Computed values

crystal  space group  system  theory  remark  result  experiment
AuBr  P4_2/ncm, no. 138  -  r2SCAN+rVV10  -  V/N 27.4 Å^3/atom  volume = 28.02 Å³/atom (diffraction)
Li2SnS3(001) slab  C2/c, no. 15  -  r2SCAN+rVV10  -  surface energy γ 0.59 J/m^2  -
Ti2TcSi6  C222  (021) surface  DFT-r2SCAN  -  surface energy γ 1.87 J/m^2  -
LiLuCl4  P2/c, no. 13  -  DFT-r2SCAN  -  B0 20 GPa  -
AsS(021) slab  Pbcn, no. 60  -  r2SCAN+D4  may be polar  surface energy γ 0.33 J/m^2  -
Sr2Mg(BO3)2  C2/m  -  r2SCAN+U ΔSCF, scaled to measurement  -  estimated position of the lowest-energy 4f–5d absorption of trivalent cerium 3.52 eV  -
Zr2SnO6  C2/m, no. 12  -  PBE0  -  ΔEf -2.89 eV per atom  -
HfSnF6  Fm-3m, no. 225  -  r2SCAN0  -  ΔEf -3.45 eV per atom  -
ordered AlAs0.5P0.5  P-4m2, no. 115  -  r2SCAN+rVV10  -  B0 85 GPa  -
AsTe(100) slab  Fm-3m, no. 225  -  r2SCAN+rVV10  -  vacuum work function 4.42 eV  -
TlO(OH)  Pnma  -  DD-RSH-CAM with spin-orbit coupling  -  theoretical DD-RSH-CAM direct–fundamental gap difference Eg,dir − Eg 0.00 eV  -
AgAl5Se8  P-42m, no. 111  -  r2SCAN+rVV10  -  ΔEf -0.90 eV per atom  -
Lu2Si2O7  C2/m, no. 12  -  DFT-r2SCAN  -  theoretical density 6.20 g cm⁻³; formation energy with respect to competing phases -20 meV per atom; crystal binding energy relative to isolated atoms 6.89 eV per atom  density = 6.1 g/cm³ (type C (monoclinic), powder, X-ray density)
V2O3  C2/c  -  DFT-r2SCAN  -  theoretical bandgap 0.00 eV  band gap = 0.6 eV (at an unstated temperature)
Nb2MoO8  P1, no. 1  -  G0W0 with spin-orbit coupling  -  theoretical bandgap 3.62 eV  -
wolframite-type MnWO4  -  Va_W (q = 0) center, W-rich limit  DFT-r2SCAN  -  defect formation enthalpy ΔHf 9.15 eV  -
Mg2PdCu3(01-12) slab  R-3m, no. 166  -  DFT-r2SCAN  -  surface energy γ 1.41 J/m^2  -
Ba6Pd  Pnma  (210) surface  DFT-r2SCAN  -  vacuum work function 2.31 eV  -
W2CuAl5  P-4m2, no. 115  -  DFT-PBEsol  -  theoretical density 8.20 g cm⁻³; formation energy with respect to competing phases 10 meV per atom; density of states at the Fermi energy 0.10 per eV per atom  -
LiAlSe2  Pna21  -  the study of doping limits (r2SCAN, against HSE06's band edges)  -  n-type pinning energy below the CBM 0.82 eV; p-type doping limit relative to the valence band maximum 0.57 eV  -
Ti5AlPb2(001) slab  I4/mcm, no. 140  -  the study of adsorption in HSE06+D4 (starting from r2SCAN's structures)  -  energy change on hydrogen adsorption using the HSE06 hybrid functional with Grimme's D4 dispersion -1.14 eV  -
Pr2Sn2O7  Fd-3m  atoms: as cut  G₀W₀@r2SCAN  4f levels left out  theoretical Eg (G0W0) 4.99 eV  -
sodalite-type Ca4Al6O13(110) slab  -  -  DD-RSH-CAM, as a correction to r2SCAN+rVV10  a learned potential puts a cut that couldn't be used 1.15 J/m² lower  ionization energy (IE) calculated with the DD-RSH-CAM hybrid functional 9.23 eV; depth of the DD-RSH-CAM conduction band minimum below the vacuum level 1.22 eV  -
Ba8Ti3Nb4O24  P3m1  -  r2SCAN+rVV10  -  ΔEf -3.34 eV per atom  -
La4Zn2N  Fd-3m, no. 227  -  DFT-r2SCAN  -  B0 56 GPa  -
Nd3BiO6  Ia-3, no. 206  -  DFT-HSE06  4f levels left out  theoretical minimum direct band gap 3.52 eV; theoretical band-gap energy (incl. SOC) 3.29 eV  -
SrLa2WO7  P2_1/c, no. 14  -  DFT-r2SCAN  -  magnetic moment per atom 0.00 Bohr magnetons per atom  -
WSeS  P-3m1, no. 164  start: r²SCAN  G₀W₀@r2SCAN  -  lowest direct QP gap from one-shot GW starting from r2SCAN 2.06 eV; direct QP gap minus fundamental QP gap (G_0W_0 from r2SCAN) 0.68 eV  WSeS (alloy, P63/mmc): optical gap = 1.77 eV (1 layer, micro-photoluminescence peak)
Ca2Au2Bi(211) slab  P4/mbm, no. 127  -  r2SCAN+rVV10  -  surface energy γ 0.80 J/m^2  -
BiSc3Te2  R-3m  -  DFT-r2SCAN  -  B0 66 GPa  -
KCuTe2  P21/c  -  DFT-r2SCAN  -  V/N 33.1 Å^3/atom  -
SmFe2Co2B  Cmm2, no. 35  double counting: fixed, kelvin: 600  r2SCAN+DMFT at 600 K with a fixed double counting  4f levels left out  proportion of states on the magnetic ions at the poorer edge of the DMFT band gap, defined as 0 if the gap is absent or set by a broad band 0.00 %  -